SrV10O15 (Cmce): calculated and measured properties

Volume
- measured: 10.29 Å³/atom (diffraction)
- calculated, DFT (PBEsol): 9.736 Å³/atom
- calculated, DFT (r2SCAN): 10.42 Å³/atom
- calculated, r2SCAN+U: 10.69 Å³/atom